Calculated properties

A (110) slab of ordered Si0.5Ge0.5O2 [#20] (5.0 Å thick film) was studied in GGA-PBEsol (remark: doubtful: the cells may differ in a second way, such as a distortion that only some of them made, so their differences needn't come from the stated change), where its conduction band minimum below the vacuum level equals 4.3 eV. A (0001) slab of corundum-type indium oxide (9.7 Å thick film) was studied in GGA-PBEsol, where its conduction band minimum below the vacuum level equals 5.1 eV. In the lab, In2O3 (Ia-3) shows an electron affinity of 4.5 eV. Within GGA-PBEsol, the (100) surface of YInN2 [P4/nmm] (3.4 Å film) is found to have a conduction band minimum below the vacuum level of 3.1 eV. A (11-20) slab of ordered Sc0.5Ga0.5N [#156] (6.7 Å thick film) was studied in HSE03, where its conduction band minimum below the vacuum level equals 2.2 eV. Within LDA, a two-dimensional (2D) nanosheet of Sb2STe2 [#160] (1L) (remark: doubtful) is found to have a conduction band minimum below the vacuum level of 5.1 eV. A slab model of the (110) surface of silver gallium sulfide (AgGaS2) (roughly 8 angstroms thick, using the ordered phase's crystallographic axes) was studied in GGA-PBE, where its conduction band minimum below the vacuum level equals 4.3 eV. A (110) slab of zinc-blende gallium phosphide (7.8 Å thick film) was studied in HSE06@PBE, where its conduction band minimum below the vacuum level equals 3.9 eV. Experimentally, it has an electron affinity of 3.74 eV ((110) face, photoemission ionisation energy less the band gap). A slab model of the (110) surface of indium antimonide (InSb) (slab thickness of about 9 Å) was studied in GGA-PBEsol, where its conduction band minimum below the vacuum level equals 3.9 eV. Within LDA+SOC, a two-dimensional (2D) nanosheet of orthorhombic germanium monosulfide [#62] (1L) is found to have a conduction band minimum below the vacuum level of 3.7 eV. Measurements on GeS (Pnma) find an electron affinity of 4.11 eV (photoemission ionisation energy minus band gap). A (001) slab of sodium magnesium fluoride (NaMgF3) [#62] (5.3 Å thick film) was studied in r²SCAN, where its conduction band minimum below the vacuum level equals 1.6 eV. Within r²SCAN, a two-dimensional (2D) nanosheet of ordered Hf0.5Zr0.5S1.5Se0.5 is found to have a conduction band minimum below the vacuum level of 5.1 eV. Within r²SCAN, a (010) slab of In3P2Sb [#44] (12.9 Å thick film) is found to have a conduction band minimum below the vacuum level of 4.0 eV. Within GGA-PBEsol, a (100) slab of ordered InTe0.5S0.5 [#31] (6.4 Å thick film) is found to have a conduction band minimum below the vacuum level of 4.9 eV. A (110) slab of tiemannite (mercury selenide) (6.6 Å thick film) was studied in HSE, where its conduction band minimum below the vacuum level equals 4.3 eV. Within r²SCAN+rVV10, a slab model of the (100) surface of tin dioxide (SnO2) (≈7 Å thick, O → S substitution at the outermost O sites) is found to have a conduction band minimum below the vacuum level of 5.8 eV. Within LDA, a (10-10) slab of sodium lithium hydride (NaLi2H3) [#164] (5.3 Å thick film) is found to have a conduction band minimum below the vacuum level of 2.1 eV. A sheet of monoclinic InSe [C2/m] (4 layers) was studied in LAK, where its conduction band minimum below the vacuum level equals 3.8 eV. In the lab, InSe (layered, R3m) shows an electron affinity of 4.45 eV (few layers). Within LDA, a two-dimensional (2D) nanosheet of hafnium tin sulfide (HfSnS4) [#10] (1L) is found to have a conduction band minimum below the vacuum level of 6.5 eV. Within GGA-PBEsol, the (110) surface of Si3C2Ge [C2221] (13.6 Å film) is found to have a conduction band minimum below the vacuum level of 4.2 eV. Within SCAN, a (11-20) slab of CuPt-ordered In0.5Ga0.5As [#160] (4.2 Å thick film) is found to have a conduction band minimum below the vacuum level of 3.6 eV. A (11-20) slab of PbSnSeTe [#160] (8.9 Å thick film) was studied in GGA-PBE, where its conduction band minimum below the vacuum level equals 3.8 eV. Within GGA-PBE, a (11-20) film of InAl2N3 (about 10 Å thick (on the ordered crystal's own axes)) is found to have a conduction band minimum below the vacuum level of 4.1 eV. A (100) slab of ordered GeS0.75Se1.25 [#5] (15.3 Å thick film) was studied in GGA-PBE, where its conduction band minimum below the vacuum level equals 4.4 eV. The (010) surface of YScIn2N4 [Cm] (6.6 Å film) was studied in GGA-PBEsol, where its conduction band minimum below the vacuum level equals 3.8 eV.